Computed values

Task: estimate the MACE-MPA-0+D3(BJ) (machine-learned potential) result for willemite-II Si₃N₄ (+0.5% biaxial strain parallel to (001)).
Answer: mean atomic volume 9.6 A^3/atom
In experiments on unstrained Si3N4 (P63/m), the volume is 10.40 Å³/atom (295 K, diffraction).

Q: What does HSE06+D3 give for C₃₄H₁₆ (space group P2₁/c) (-2.25% biaxial strain parallel to (001))?
A: The mean atomic volume is 9.2 A^3/atom.
In experiments on unstrained C34H16 (P21/c), the volume is 9.23 Å³/atom (100 K, diffraction).

Task: estimate the SCAN+rVV10 result for Nb₂Os₃Sn₂ (space group R3m) (uniaxially strained by -3% along [0001]).
Answer: mean atomic volume 17.2 A^3/atom

Task: estimate the r²SCAN result for MgHg₃Se₄ (space group Pc) (uniaxially strained by +1% along [001]).
Answer: mean atomic volume 28.8 A^3/atom

Task: estimate the r²SCAN result for SrBi₂O₆ (space group P3̄1m).
Answer: mean atomic volume 16.1 A^3/atom
As measured, SrBi2O6 (P-31m) has a volume of 15.77 Å³/atom (diffraction).

Q: What does MACE-MPA-0 (machine-learned potential) give for Ta2NbMo3 (space group I4/mmm)?
A: The mean atomic volume is 16.9 A^3/atom.

Q: What does MACE-MPA-0 (machine-learned potential) give for URuAl₅ (space group P4/mmm) (remark: not the ground state)?
A: The mean atomic volume is 18.2 A^3/atom.

Q: What does r²SCAN+D3(BJ) give for C₁₈H₁₂N₂O₂ (space group C2) (at 4 GPa)?
A: The mean atomic volume is 8.2 A^3/atom.

Task: estimate the r²SCAN result for RbKH₂I₄ (space group I422) (uniaxially strained by +1.5% along [100]).
Answer: mean atomic volume 36.7 A^3/atom

Task: estimate the rVV10 result for hexachlorobenzene (C₆Cl₆) (-0.5% biaxial strain parallel to (100)).
Answer: mean atomic volume 17.8 A^3/atom

Q: What does HSE give for InPbIO₆ (space group P312)?
A: The mean atomic volume is 15.0 A^3/atom.

Q: What does PET-OMAD-S (machine-learned potential) give for Li₄Sr₄Bi₃Sb (space group I4mm) (uniaxially strained by -0.75% along [100])?
A: The mean atomic volume is 28.0 A^3/atom.

Task: estimate the r²SCAN result for Rb2SrSn2S4 (space group C2/m) (-1% biaxial strain in the (001) plane).
Answer: mean atomic volume 30.1 A^3/atom

Q: What does r²SCAN give for Ag₉Cu (space group C2/m) (at 16 GPa)?
A: The mean atomic volume is 15.0 A^3/atom.

Task: estimate the GGA-PBEsol result for Li₈Cu (space group C2/m).
Answer: mean atomic volume 17.6 A^3/atom

Q: What does PET-OMAD-S (machine-learned potential) give for Sr₂Ge₃Se₈ (space group C2/m) (at 1 GPa)?
A: The mean atomic volume is 25.6 A^3/atom.

Task: estimate the DFT-LDA result for MnPt₉Au₂ (space group P4/mmm).
Answer: mean atomic volume 14.9 A^3/atom

Task: estimate the r²SCAN+rVV10 result for WMoS₄ (space group Amm2).
Answer: mean atomic volume 18.4 A^3/atom

Task: estimate the EAM (force field) result for Fe₃PtPdNi₇ (space group Fmmm).
Answer: mean atomic volume 11.6 A^3/atom

Task: estimate the MACE-MPA-0 (machine-learned potential) result for Ba3ZnP2O (space group P4/mmm) (at 4.5 GPa).
Answer: mean atomic volume 27.9 A^3/atom

Task: estimate the GGA-PBEsol result for La₂IrO₅ (space group I4/m) (-1.6% biaxial strain parallel to (100)).
Answer: mean atomic volume 14.1 A^3/atom

Q: What does GGA-PBEsol give for InGaB₂As₄ (space group Cm) (at 10 GPa)?
A: The mean atomic volume is 17.1 A^3/atom.

Task: estimate the rigid-ion Morse (force field) result for rock-salt SrO (space group Fm3̄m).
Answer: mean atomic volume 17.0 A^3/atom
Experiment gives it a volume of 17.18 Å³/atom (diffraction).

Task: estimate the PET-OMAD-S (machine-learned potential) result for HfV₂C₂ (space group R3̄m).
Answer: mean atomic volume 11.3 A^3/atom